First-principles data

| compound | space group | case | measured | method | remark | result |
|---|---|---|---|---|---|---|
| MgScRbBr6 | P312 | - | - | r2SCAN | - | static relative permittivity 6.3 |
| CSi3 | R-3m | - | - | r2SCAN | without LO-TO splitting | maximum zone-center phonon frequency (no LO-TO splitting) 732 1/cm |
| WTa2B2 | P4/mbm | - | - | revTPSS | - | volume 12.1 Å^3/atom |
| PdTe | P42/mmc | - | - | PBEsol | - | N(E) within ~0.2 eV of EF 0.161 states/eV per atom; average band velocity magnitude at EF 7.151 10⁵ m/s; free-carrier plasma energy averaged over all directions 2.780 eV; basal-plane Drude plasma energy ħω_p 2.603 eV; free-carrier plasma energy in the c direction 3.105 eV; direction-averaged resistivity scaling figure of merit (ρ0λ) 46.59 10⁻¹⁶ Ω m² |
| La6TeS12 | R-3 | - | - | PBEsol | - | elastic modulus C44 12.32 GPa; Poisson's ratio (Hill) 0.390; longitudinal sound velocity vl (polycrystalline) 4.199 km s⁻¹; transverse sound velocity vt of the polycrystalline aggregate 1.786 km s⁻¹; Debye characteristic temperature from elastic data 202.3 K |
| BeMgAsH | P3m1 | - | - | MACE-MPA-0 (machine-learned potential) | - | softest optical mode frequency at q = 0 (negative if unstable) 117.5 1/cm |
| MgSc2Pd3 | P4/mmm | +2.4% uniaxial strain along [110] | - | r2SCAN | - | lattice constant a 3.308 Å; unit-cell edge length c 9.522 Å; crystallographic density Dx 6.909 g/cm^3; mean distance to the closest neighbouring atom 2.792 Å; minimum distance from Mg to its nearest neighbors 2.781 Å; longest center-to-vertex distance in the Mg coordination polyhedron 3.308 Å |
| AlSbO4 | Cmcm | - | - | r2SCAN | - | formation enthalpy -2.04 eV per atom |
| HgZn2AgMg2 | C2/m | biaxially strained by +1.5% in the (001) plane | - | WC | - | N(E) within ~0.2 eV of EF 0.273 states/eV per atom |
| Zn3AuPd2 | P4/mmm | - | - | HISS | - | computed bandgap energy 0.00 eV |
| AlTiSc2C | P4/mmm | - | - | RPA@r2SCAN | - | formation enthalpy -0.62 eV per atom |
| POFCl2 | P21/c | at 2 GPa | - | HSE06+D3(BJ) | - | computed bandgap energy 7.09 eV |
| InZnPtBa | R3m | - | - | HSE06 | without LO-TO splitting | maximum zone-center phonon frequency (no LO-TO splitting) 178 1/cm |
| AlLiI4 | I-4 | - | - | r2SCAN | without LO-TO splitting | maximum zone-center phonon frequency (no LO-TO splitting) 335 1/cm |
| Hf2ZrVN4 | Pmmm | - | - | PBEsol+SOC | - | N(E) within ~0.2 eV of EF 0.449 states/eV per atom; maximum site-projected spin moment 1.319 μB; maximum magnitude of the site-projected orbital moment 0.020 μB |
| Ga2CaSiP3N | Cm | - | - | PBEsol | - | electron band mass 0.18 m_e |
| TaP | Pnma | - | TaP (I41md): band gap = 0 eV (metallic, no gap) | HSE06 | - | computed bandgap energy 0.00 eV |
| InGa3P3Bi | R3m | - | - | HSE06 | - | computed bandgap energy 0.00 eV |
| Ti2LaNaO6 | R3 | - | - | SevenNet-l3i5 (machine-learned potential) | - | elastic modulus C44 26.43 GPa; Poisson's ratio (Hill) 0.346; longitudinal sound velocity vl (polycrystalline) 6.044 km s⁻¹; transverse sound velocity vt of the polycrystalline aggregate 2.934 km s⁻¹; Debye characteristic temperature from elastic data 429.9 K |
| Sn2Pb2Se2TeS | Cm | - | - | r2SCAN | - | crystallographic density Dx 6.858 g/cm^3; mean distance to the closest neighbouring atom 2.905 Å; lattice constant a 14.65 Å; b-axis length 4.337 Å; unit-cell edge length c 7.483 Å; lattice angle β of the conventional cell 99.17 ° |
| GaAl3Ca6As8 | P1 | - | - | r2SCAN | - | harmonic average of the effective mass of holes over crystal directions 0.284 m_e; maximum phonon frequency at Γ (simulation cell) 365.8 1/cm; enthalpy of mixing ΔH_mix from the C2/c end members Ca3Al2As4 and Ca3Ga2As4 0.186 meV/atom |
| HfPbK2Te4 | P2/m | at 1 GPa | - | PBEsol | - | softest optical mode frequency at q = 0 (negative if unstable) 34.66 1/cm |
| RhCoLa | Imma | - | - | PBEsol | not the ground state | N(E) within ~0.2 eV of EF 0.978 states/eV per atom; near-EF spin polarization -38.58 %; Hill-averaged shear modulus GH 32.60 GPa; aggregate Young's modulus Y (VRH) 90.33 GPa; maximum site-projected spin moment 0.692 μB; Poisson's ratio (Hill) 0.385 |
| β1-AlCu3 | - | - | - | PET-OMat-S (machine-learned potential) | - | volume 12.4 Å^3/atom |